Calculated properties

At the HSE level, Cd<sub>2</sub>Sn<sub>2</sub>Sb<sub>3</sub>P (C2, #5) shows a volume of 32.2 Å³ per atom. According to r²SCAN, the (10-12) facet of Ta<sub>5</sub>N<sub>6</sub> (P6<sub>3</sub>/mcm, #193) (remark: on (10−12), O next to Ta, H to N and Ta) has a barrier to splitting adsorbed H2O in r2SCAN of 0.16 eV and a transition-state energy for splitting H2O in r2SCAN of -1.113 eV. At the r²SCAN level, the (110) surface of LiGeTaO5 (C2/c) shows a surface energy of 1.24 J/m². At the r2SCAN+rVV10 level, a neutral Zn-site vacancy in Mg<sub>2</sub>ZnAs<sub>2</sub> (P3m1, #156) (Zn-rich) shows a formation energy of 1.30 eV. At the r²SCAN level, the (107) surface of MnFe8 (I4/mmm) shows a surface energy of 2.46 J/m². At the r²SCAN level, Ta24W7Fe (Fmmm) shows a formation energy of -0.05 eV per atom. According to HSE, LuRuO<sub>4</sub> (P2<sub>1</sub>/c, #14) has a calculated band gap of 2.16 eV. According to r²SCAN, the (013) surface of Ca2PtN2 (Immm) has a work function of 2.16 eV. At the r²SCAN level, the (131) facet of Na<sub>3</sub>Sr<sub>2</sub>SbO<sub>6</sub> (C2/m, #12) shows an ionization energy of 4.06 eV. According to HSE, BePbP<sub>2</sub> (I-42d, #122) has a calculated band gap of 0.75 eV. At the r²SCAN level, the (110) facet of Na<sub>3</sub>Pd<sub>20</sub>P<sub>6</sub> (Fm-3m, #225) shows a surface energy of 1.29 J/m². According to r²SCAN, the (001) facet of TaMoB (P4/mbm, #127) has a surface energy of 2.95 J/m². According to r²SCAN, Ge32O (C2) (no spin) has a density of 5.22 g/cm³ and a cohesive energy of 3.89 eV/atom. At the r²SCAN level, Cs<sub>2</sub>Te<sub>4</sub>O<sub>9</sub> (I-42d, #122) (remark: without LO-TO splitting) shows a highest zone-center phonon of 791 cm⁻¹. According to r²SCAN, MgAg<sub>2</sub>In (Fm-3m, #225) has a shear modulus of 27 GPa and a Young's modulus of 73 GPa. At the r²SCAN level, Tb<sub>2</sub>TiAl<sub>9</sub> (P4/mmm, #123) shows a density of 4.72 g/cm³, an energy above competing phases of 44 meV/atom and a states at Fermi level of 0.25 per eV per atom. According to r²SCAN, the (-111) facet of Ti<sub>7</sub>Re(CO<sub>3</sub>)<sub>16</sub> (P-1, #2) (remark: perhaps lowered by a distortion) has a surface energy of 0.67 J/m². According to r²SCAN, the (20-1) facet of YAlSe<sub>3</sub> (Pm, #6) (remark: may be polar) has a surface energy of 0.33 J/m². Experimentally, Ag2CdSiS4 (Pmn21) has a band gap of 2.56 eV (powder, diffuse reflectance). According to HSE, Ag<sub>2</sub>CdSiS<sub>4</sub> (Pc, #7) has a calculated least direct gap of 2.63 eV, a calculated band gap with spin-orbit coupling of 2.55 eV, a density of 4.45 g/cm³ and an energy above competing phases of -20 meV/atom. According to HSE, Sr<sub>8</sub>Mn<sub>15</sub>AgSb<sub>16</sub> (Cm, #8) has a calculated band gap of 0.00 eV. At the r²SCAN level, HfOS (P213) shows a density of 8.23 g/cm³, an energy above competing phases of -3 meV/atom and a cohesive energy of 6.88 eV/atom. According to RPBE, the (001) surface of B19 VPt (Pmma) has an adsorption energy of H by RPBE of -0.45 eV, an adsorption energy of S by RPBE of -1.963 eV and an adsorption energy of H less that of S by RPBE of 1.51 eV. At the DD-r2SCANH with spin-orbit coupling level, Ba3GeO5 (I4/mcm) shows an excess of the least direct gap over the band gap by DD-r2SCANH of 0.00 eV. According to r2SCAN+U, Ba<sub>7</sub>Ca<sub>2</sub>Mn<sub>3</sub>Nb<sub>2</sub>O<sub>20</sub> (R-3m, #166) has a formation energy of -2.94 eV per atom.